Crystal; Symmetry; System; Theory; Remark; Result; experiment
In4S; P-421c; -; DFT (r2SCAN); -; near-Fermi-level density of states (DOS, window half-width ≈ 0.2 eV) 0.391 states/eV per atom; -
Pb₃Zr₂SnO₉; P4mm; -; DFT (PBEsol); -; hole effective mass mh* harmonically averaged over directions 0.778 m_e; -
MnSnSe₃; R3; +2% strain along [0001], no Poisson relaxation; DFT (r2SCAN); -; "near-Fermi-level density of states (DOS, window half-width ≈ 0.2 eV) 0.421 states/eV per atom; electron spin polarization in an energy window around EF 39.40 %; maximum spin magnetic moment on a single atom 4.287 μB"; -
Ti₃AlC; Pm3̄m; under 4 GPa; DFT (r2SCAN); -; near-Fermi-level density of states (DOS, window half-width ≈ 0.2 eV) 0.527 states/eV per atom; -
SiC; R-3m; +1.6% uniaxial strain along [11-20], other dimensions held; GFN1-xTB (tight binding); without LO-TO splitting; top zone-centre optical mode 822 cm^-1; unstrained SiC (3-layer polytype, F-43m): highest zone-centre phonon = 795 cm⁻¹ (Raman)
AlN; F4̄3m; -1% (111) biaxial strain; DFT (r2SCAN); -; cell volume per atom 10 Å^3/atom; unstrained AlN (P63mc): volume = 10.43 Å³/atom (diffraction)
SnSeTe; P3m1; -; optB88-vdW; -; "c13 40.88 GPa; c33 56.56 GPa; c44 4.65 GPa; Poisson's ratio from the Hill-averaged bulk and shear moduli 0.408"; -
CoNi₃Al₄; Im3̄m; +1% (001) biaxial strain; AM05; -; magnetization M 0.1 μ_B/atom; -
InGaSe₂; I222; -; rVV10; doubtful: it includes the strain energy of another functional's geometry; enthalpy of formation -0.4 eV per atom; -
TaIrO₄; P2₁/c; -; DFT (PBE); -; calculated band gap Eg 0.3 eV; -
NbOCl₃; P4₂/mnm; under 1.5 GPa; r2SCAN+D3(BJ); -; cell volume per atom 21 Å^3/atom; NbOCl3 (P42/mnm) at ambient pressure: volume = 23.40 Å³/atom (diffraction)
WReTe4; P-6m2; at 4.5 GPa; DFT (r2SCAN); -; near-Fermi-level density of states (DOS, window half-width ≈ 0.2 eV) 0.583 states/eV per atom; -
Mg4SiGe; P4/mmm; +3% uniaxial strain along [100]; r2SCAN+D3(BJ); -; "total energy per atom referenced to zero strain 6.799 meV/atom; stress along the uniaxial loading direction (positive for tension) 3.415 GPa"; -
CdAl₂HfO₆; P3̄m1; +3% (0001) biaxial strain; DFT (PBEsol); -; "total energy per atom referenced to zero strain 13.23 meV/atom; average in-plane stress (tensile positive) 6.122 GPa"; -
Co₂FeAl; Fm3̄m; -; DFT-LDA; -; magnetization M 1.2 μ_B/atom; saturation moment per atom = 1.32 μB (low temperature compared to Tc, SQUID magnetometry)
SnGeSi₁₀; Cm; -; PET-OMat-S (machine-learned potential); -; enthalpy of formation 0.1 eV per atom; -